First-principles data

With DFT (PBEsol), we obtain for Mo5 Pt1 (space group #65) (lattice fixed to that of V5Pt) a lowest ω_opt(Γ) (< 0 if imaginary) of -89.22 cm⁻¹. Calculations on BaMgSeS (space group Pmm2) with r2SCAN+SOC yield a mean atomic volume of 27.2 A^3/atom. Calculations on Ca1 Ga1 Ge1 Pt2 (space group #107) with PET-OMat-S (machine-learned potential) yield a lowest ω_opt(Γ) (< 0 if imaginary) of 72.04 cm⁻¹. With DFT-LDA, we obtain for CdScS2 (space group R-3m) a second-order elastic constant C13 of 37.09 GPa, a second-order elastic constant C33 of 105.3 GPa, a second-order elastic constant C44 of 24.88 GPa, a Poisson's ratio (Hill) of 0.289, a longitudinal acoustic velocity (polycrystalline average) of 4.704 km/s and a shear sound speed (polycrystalline) of 2.561 km/s. Calculations on F6 Rb1 Tc1 (space group #225) ((110) plane strained biaxially by +1%) with BEEF-vdW yield a mean atomic volume of 27.0 A^3/atom. Calculations on Au2 Cu1 Pt3 (space group #164) (ε_[1-100] = -1.5%, uniaxial) with SevenNet-l3i5 (machine-learned potential) (remark: without LO-TO splitting) yield an ω_max(Γ) of 223 cm⁻¹. With HISS, we obtain for Al2 As1 B4 P5 (space group #8) a calculated VBM–CBM gap of 1.26 eV. Measurements on unstrained Li3NbO4 (C2/m) find a volume of 9.48 Å³/atom (300 K, diffraction). With DFT (PBEsol), we obtain for lithium orthoniobate (space group #139) ((110) plane strained biaxially by -0.75%) a mean atomic volume of 8.8 A^3/atom. Calculations on Ba2 Co1 Fe1 Mn2 P4 (space group #21) (at 9 GPa) with WC yield a calculated VBM–CBM gap of 0.00 eV. With HSE06 hybrid DFT, we obtain for Ga2 N1 P1 (space group #123) (remark: doubtful: the cell and its end members may not have kept one structure) an E_mix (ref. GaN and GaP, both Fm-3m) of 472.5 meV/atom. With r2SCAN meta-GGA, we obtain for Ga4NP2Sb (space group P3m1) (+2% uniaxial strain along [1-100]) a mean atomic volume of 20.0 A^3/atom. With DFT (PBEsol), we obtain for cubic double perovskite Sr2MnTeO6 (remark: not the ground state) a Hill-averaged shear modulus G_H of 60.50 GPa, a modulus of elasticity (Hill average) of 158.7 GPa, a second-order elastic constant C11 of 201.4 GPa, a second-order elastic constant C12 of 109.9 GPa, a second-order elastic constant C44 of 72.93 GPa and a largest local magnetic moment (spin contribution) of 3.991 μB. Calculations on Cs2 Ir1 O6 Rb1 (space group #225) with MACE-MPA-0+D3(BJ) (machine-learned potential) yield an E_form of -1.22 eV atom⁻¹. With PBEsol+D3(BJ), we obtain for Bi1 Cs1 Rb2 (space group #225) (remark: without LO-TO splitting) an ω_max(Γ) of 81 cm⁻¹. With PET-OMAD-S+D3(BJ) (machine-learned potential), we obtain for Al1 In1 O8 V2 (space group #12) a Hill-averaged shear modulus G_H of 50.93 GPa, a modulus of elasticity (Hill average) of 129.5 GPa, a maximum phonon frequency at Γ (simulation cell) of 957.1 cm⁻¹, an E_mix (ref. InVO4 and AlVO4, both Cmcm) of -0.921 meV/atom, a Poisson's ratio (Hill) of 0.271 and a longitudinal acoustic velocity (polycrystalline average) of 6.119 km/s. Calculations on Ga3 N1 P2 (space group #119) with GLLB-SC yield a calculated VBM–CBM gap of 0.91 eV. Calculations on antiperovskite Mn3InN with DFT (PBEsol) yield a mean atomic volume of 11.2 A^3/atom. With HSEsol, we obtain for Au1 Ca2 Pd1 (space group #225) a DOS near E_F (about ±0.2 eV) of 0.369 states/eV per atom. Calculations on Mn5Pt (space group Cmmm) with TM yield a DOS near E_F (about ±0.2 eV) of 1.243 states/eV per atom, a spin polarisation in the vicinity of the Fermi level of 12.91 % and a largest local magnetic moment (spin contribution) of 1.596 μB. With DFT-LDA, we obtain for Al4 As1 N1 P2 (space group #25) (remark: doubtful) a directionally averaged hole effective mass (harmonic mean) of 0.369 m₀. With DFT (PBEsol), we obtain for Al4 In1 P5 (space group #160) (at 4.5 GPa) a lowest ω_opt(Γ) (< 0 if imaginary) of 46.80 cm⁻¹. With r2SCAN meta-GGA, we obtain for As4 Cd1 Mg1 Si2 (space group #82) (ε_[110] = +2.4%, uniaxial) a mean atomic volume of 23.8 A^3/atom. Calculations on As2 Li2 Na1 Y1 (space group #164) with DFT (PBEsol) yield an E_form of -0.93 eV atom⁻¹. Experiment gives Ag1 Ba1 Bi1 (P63/mmc) a volume of 32.39 Å³/atom (diffraction). With MS-PBEl, we obtain for Ag1 Ba1 Bi1 (space group #187) a mean atomic volume of 34.1 A^3/atom.